Formula; Space group; System; Theory; Result; observed
FeCoAl2; P4/mmm, #123; Sn(Al), site fraction 1/16; GGA-PBEsol; "unit-cell parameter a 2.848 Å; c-axis lattice parameter 5.702 Å; mean dopant-site bond length (CN = 8) 2.510 Å; volume change per atom 1.795 %"; -
HP-clinoenstatite MgSiO3; -; -; r²SCAN; "unit-cell parameter a 9.390 Å; lattice constant b 8.818 Å; c-axis lattice parameter 4.994 Å; angle β between the conventional lattice vectors a and c 102.5 degrees"; -
Hf3Ti3C2N4; P4mm; -; r²SCAN; "unit-cell parameter a 3.120 Å; c-axis lattice parameter 13.44 Å"; -
Zr4AuC2As; P-6m2, #187; Ta(Zr) (site 2 of 2), site fraction 1/16; r²SCAN; "unit-cell parameter a 3.406 Å; c-axis lattice parameter 13.22 Å; mean dopant-site bond length (CN = 3) 2.195 Å; volume change per atom -0.875 %"; -
Y3ScO6; R-3, #148; S(O) (site 1 of 2), S doping level: 4.17%; HSE; "unit-cell parameter a 9.534 Å; c-axis lattice parameter 10.96 Å; mean dopant-site bond length (CN = 4) 2.537 Å; volume change per atom 2.468 %"; -
L12 TiAl3; Pm-3m; Pt substituting for Al, 1 in 24; r²SCAN; "unit-cell parameter a 3.950 Å; mean dopant-site bond length (CN = 12) 2.770 Å; volume change per atom -0.500 %"; -
LaHS2; P2_1/m, #11; -; r²SCAN; "unit-cell parameter a 5.564 Å; lattice constant b 4.483 Å; c-axis lattice parameter 7.567 Å"; -
Ta4Ir5; I4/mmm, #139; Ag(Ir) (next to 6 Ir and 6 Ta), site fraction 1/15; r²SCAN; "unit-cell parameter a 8.507 Å; c-axis lattice parameter 3.944 Å; mean dopant-site bond length (CN = 12) 2.820 Å; volume change per atom 0.572 %"; -
AgIn5S4Se4; P-42m, #111; -; r²SCAN; "unit-cell parameter a 5.748 Å; c-axis lattice parameter 11.69 Å"; -
Hf4InGaN2; P-6m2, #187; B(N), site fraction 1/8; r²SCAN; "unit-cell parameter a 3.243 Å; c-axis lattice parameter 14.30 Å; mean dopant-site bond length (CN = 6) 2.280 Å; volume change per atom 1.394 %"; -
MgScNO; P4/mmm, #123; Hf(Sc), site fraction 1/8; r²SCAN; "unit-cell parameter a 3.120 Å; c-axis lattice parameter 4.367 Å; mean dopant-site bond length (CN = 6) 2.169 Å; volume change per atom 0.225 %"; -
Sc4Ru2NiGa; R-3m, #166; -; r²SCAN; "unit-cell parameter a 4.546 Å; c-axis lattice parameter 22.33 Å"; -
Ti2Rh; I4/mmm, #139; In(Rh), In doping level: 20%; r²SCAN; "unit-cell parameter a 3.106 Å; c-axis lattice parameter 9.841 Å; mean dopant-site bond length (CN = 8) 2.781 Å; volume change per atom 4.109 %"; -
Hf2Ta3Ge4; P2_1/c, #14; Sb(Ge) (next to 1 Ge, 4 Hf and 4 Ta), site fraction 1/16; r²SCAN; "unit-cell parameter a 7.005 Å; lattice constant b 6.952 Å; c-axis lattice parameter 6.869 Å; mean dopant-site bond length (CN = 9) 2.857 Å; volume change per atom 1.352 %"; -
TaNbW2; P4/mmm; -; r²SCAN; "unit-cell parameter a 3.226 Å; c-axis lattice parameter 6.453 Å; mass density 15.86 g/cm^3; average nearest-neighbour interatomic distance 2.793 Å; minimum distance between any two atoms 2.793 Å"; -
Ba5Ca; Amm2, #38; -; r²SCAN; "unit-cell parameter a 7.251 Å; lattice constant b 4.385 Å; c-axis lattice parameter 23.16 Å; mass density 3.278 g/cm^3; average nearest-neighbour interatomic distance 4.330 Å; minimum distance between any two atoms 4.300 Å"; -
Rh; Fm-3m; -; r²SCAN; unit-cell parameter a 3.805 Å; a = 3.798 Å
HfGaAl2; I4/mmm, #139; Zn(Al), site fraction 1/18; r²SCAN; "unit-cell parameter a 3.881 Å; c-axis lattice parameter 9.025 Å; mean dopant-site bond length (CN = 12) 2.877 Å; volume change per atom -0.050 %"; -
Y5Ge6; Cmmm, #65; Sn(Ge) (9-fold site), site fraction 1/18; r²SCAN; "unit-cell parameter a 3.991 Å; lattice constant b 29.13 Å; c-axis lattice parameter 4.282 Å; mean dopant-site bond length (CN = 9) 3.030 Å; volume change per atom 1.343 %"; -
Fe9CoPt2; P4/mmm, #123; Mn(Fe) (site 3 of 4), site fraction 1/18; GGA-PBEsol; "unit-cell parameter a 4.025 Å; c-axis lattice parameter 8.951 Å; mean dopant-site bond length (CN = 14) 2.721 Å; volume change per atom 0.349 %"; -
Ga6As5Sb; P3m1; Ge substituting for Sb, 1 in 4; r²SCAN; "unit-cell parameter a 4.026 Å; c-axis lattice parameter 20.05 Å; mean dopant-site bond length (CN = 4) 2.422 Å; volume change per atom -1.273 %"; -
ramsdellite TiO2; Pnma; -; r²SCAN; "unit-cell parameter a 9.435 Å; lattice constant b 2.967 Å; c-axis lattice parameter 4.880 Å; mass density 3.883 g/cm^3; average nearest-neighbour interatomic distance 1.893 Å; minimum distance between any two atoms 1.883 Å"; a = 9.459, b = 2.958, c = 4.902 Å (diffraction, on the paper's own axes), density 3.87 g/cm³ (TiO2-R (ramsdellite))
Ga3Al3N4As2; P3m1, #156; Pb(Al) (next to 3 N), site fraction 1/9; r²SCAN; "unit-cell parameter a 3.436 Å; c-axis lattice parameter 17.37 Å; mean dopant-site bond length (CN = 3) 2.564 Å; volume change per atom 3.812 %"; -
Rb3BiF6; R3, #146; -; r²SCAN; "unit-cell parameter a 6.829 Å; c-axis lattice parameter 16.31 Å"; -
CrPt2Ni; I-4m2, #119; Fe(Ni), site fraction 1/8; GGA-PBEsol; "unit-cell parameter a 3.716 Å; c-axis lattice parameter 7.672 Å; mean dopant-site bond length (CN = 12) 2.660 Å; volume change per atom 0.298 %"; -
SrPo; Fm-3m; -; HSE; "unit-cell parameter a 6.847 Å; mass density 6.137 g/cm^3; average nearest-neighbour interatomic distance 3.424 Å; average nearest-neighbor distance around Sr (CN = 6) 3.424 Å"; a = 6.796 Å (NaCl type, 298 K), density 6.3 g/cm³ (halite type)
Be2Sn2P3As; C2, #5; Si(Sn), site fraction 1/12; HSE; "unit-cell parameter a 12.14 Å; lattice constant b 5.417 Å; c-axis lattice parameter 5.416 Å; mean dopant-site bond length (CN = 4) 2.317 Å; volume change per atom -1.523 %"; -
V5Pd; C2/m; -; r²SCAN; "unit-cell parameter a 4.376 Å; lattice constant b 12.27 Å; c-axis lattice parameter 3.002 Å"; -
Ir2Ni4GaSi; P-4m2; Sn substituting for Si, 1 in 4; r²SCAN; "unit-cell parameter a 3.802 Å; c-axis lattice parameter 6.805 Å; mean dopant-site bond length (CN = 12) 2.638 Å; volume change per atom 2.198 %"; -
CdZnSSe; Pm; -; r²SCAN; "unit-cell parameter a 7.028 Å; lattice constant b 4.059 Å; c-axis lattice parameter 13.45 Å; angle β between the conventional lattice vectors a and c 90.00 degrees"; -
NiCu3; R-3m, #166; Au(Cu) (site 3 of 4), Au doping level: 16.7%; r²SCAN; "unit-cell parameter a 2.609 Å; c-axis lattice parameter 49.61 Å; mean dopant-site bond length (CN = 12) 2.693 Å; volume change per atom 9.500 %"; -
Sn2CdMgK4; No. 187; Rb at the K position (next to 4 K, 3 Mg and 4 Sn), sublattice concentration 1/16; r²SCAN; "unit-cell parameter a 5.261 Å; c-axis lattice parameter 12.18 Å; mean dopant-site bond length (CN = 11) 3.779 Å; volume change per atom 0.855 %"; -